formula  symmetry  case  method  result  expt.
monoclinic Sr2SbF7  C2/c, monoclinic  -  PBE  formation energy from the elements -3.27 eV atom⁻¹  -
Cs2SeBr6  Fm-3m  -  rev-vdW-DF2  magnetic moment 0.00 μB per atom  -
LiBeSbF6  P21  -  HSE06  theoretical min. direct gap 6.62 eV  -
SrLaNi2O6  R32  -  r2SCAN  mean atomic volume 11.0 Å^3/atom  -
IO2  C2  -  r²SCAN+rVV10  magnetic moment 0.00 μB per atom  -
Rb2NbVCl6  P-3m1  -  r²SCAN+U+rVV10  largest site-resolved magnetic moment 2.34 μ_B; magnetisation μ0M 0.00 T  -
tetragonal Na2GaBO4  I-4, tetragonal  -  r2SCAN  mass density 3.74 g/cm^3; decomposition energy (negative if stable) 48 meV/atom; cohesive energy Ec 5.02 eV atom⁻¹  -
orthorhombic manganese(III) fluoride  Fmmm, orthorhombic  -  r²SCAN+U  magnetic moment 0.00 μB per atom  -
monoclinic RbAu2NbTe4  P2, monoclinic  -  HSE06  theoretical band gap 1.09 eV  -
Mg3UN4  I4/mmm  -  PBE  formation energy from the elements -1.09 eV atom⁻¹  -
trigonal potassium fluorotitanate  P-3m1, trigonal  -  PBE  formation energy from the elements -3.26 eV atom⁻¹  -
TaOs2B  C2/m  no spin  r2SCAN  mean atomic volume 12.9 Å^3/atom  -
Z phase (CrNbN)  -  -  PBEsol  mass density 8.07 g/cm^3; N(EF) 0.38 per eV per atom  -
monoclinic Mn2(BF4)F3  C2, monoclinic  -  r²SCAN+U  magnetic moment 0.00 μB per atom  -
tetragonal CaCo2Sb2  I4/mmm, tetragonal  -  r2SCAN  mass density 6.66 g/cm^3; decomposition energy (negative if stable) 173 meV/atom; cohesive energy Ec 3.63 eV atom⁻¹; N(EF) 0.45 per eV per atom  -
LiZnSbO3  P-1  -  r²SCAN+U  theoretical band gap 3.27 eV  -
rhombohedral BiGa(BO3)2  R-3, rhombohedral  -  r2SCAN  bulk modulus B 168 GPa  -
maricite sodium manganese phosphate  Pnma, orthorhombic  -  r²SCAN+U  magnetic moment 0.00 μB per atom  -
Mn3FePt5Ga  P4/nmm  -  r2SCAN  mass density 14.45 g/cm^3; decomposition energy (negative if stable) 2 meV/atom; cohesive energy Ec 5.22 eV atom⁻¹; N(EF) 0.17 per eV per atom  -
tetragonal RbV2HSe2  P4/mmm, tetragonal  -  r²SCAN+rVV10  mass density 4.88 g/cm^3; decomposition energy (negative if stable) -89 meV/atom; cohesive energy Ec 4.08 eV atom⁻¹  -
hexagonal UPdSb  P6_3mc, hexagonal  -  r2SCAN  mass density 10.96 g/cm^3; decomposition energy (negative if stable) -50 meV/atom; cohesive energy Ec 4.81 eV atom⁻¹; N(EF) 0.22 per eV per atom  -
cubic Ba2HfZrO6  Fm-3m, cubic  -  HSE06  formation energy from the elements -3.44 eV atom⁻¹  -
hexagonal URhSi  P-62m, hexagonal  -  r2SCAN  mass density 11.48 g/cm^3; decomposition energy (negative if stable) 113 meV/atom; cohesive energy Ec 5.89 eV atom⁻¹; N(EF) 0.84 per eV per atom  -
orthorhombic SrCdMn2O6  C222_1, orthorhombic  -  r²SCAN+U  mean atomic volume 11.4 Å^3/atom  -
tetragonal FeZnAs  P4/nmm, tetragonal  -  r2SCAN  mean atomic volume 15.1 Å^3/atom  -
tetragonal Mn15V2O20  P-4, tetragonal  -  r²SCAN+U  largest site-resolved magnetic moment 4.01 μ_B  -
orthorhombic manganese carbonate  Pnma, orthorhombic  -  r²SCAN+U  mass density 3.84 g/cm^3; decomposition energy (negative if stable) 133 meV/atom  MnCO3 (rhodochrosite, R-3c): density = 3.6992 g/cm³ (X-ray)
trigonal CeU2O6  P3m1, trigonal  -  r²SCAN+U  magnetic moment 0.00 μB per atom  -
rhombohedral GdZrN2  R-3m, rhombohedral  -  PBE  mean atomic volume 13.5 Å^3/atom  -
cubic Lu2RuZn  Fm-3m, cubic  -  PBE  formation energy from the elements -0.38 eV atom⁻¹  -
monoclinic lanthanum ditelluride  P2_1/c, monoclinic  -  r²SCAN+rVV10  mean atomic volume 32.0 Å^3/atom  LaTe2 (P4/nmm): volume = 31.74 Å³/atom (diffraction)
hexagonal vanadium monoselenide  P6_3/mmc, hexagonal  spin polarisation off  r²SCAN+rVV10  formation energy from the elements -0.60 eV atom⁻¹  -